First-principles data

CsKI2 (Fm-3m) by DD-RSH-CAM with spin-orbit coupling -> computed energy band gap 5.88 eV
lead(II) chloride (PbCl2) (Fm-3m) by DFT-HSE06 -> computed energy band gap 4.39 eV; vs measured: PbCl2 (Pnma): band gap = 4.86 eV (probably a direct gap, at an unstated temperature, from optical spectra, on microcrystals embedded in NaCl)
ZrTi4Te4 (I4/m) by DFT-r2SCAN -> computed energy band gap 0.00 eV
La3SbS3 (R3c) by r2SCAN+rVV10 -> computed energy band gap 0.74 eV
Cs6Gd4O9 (P-3) by DFT-r2SCAN -> computed energy band gap 1.67 eV
β-GaSe (P63/mmc) by DFT-HSE06 -> computed energy band gap 1.88 eV; vs measured: band gap = 1.98 eV (295 K, optical absorption)
Na2SnTeO6 (P6322) by r2SCAN+rVV10 -> computed energy band gap 3.12 eV
SrY4Si4 (Pmmn) by DFT-r2SCAN -> computed energy band gap 0.00 eV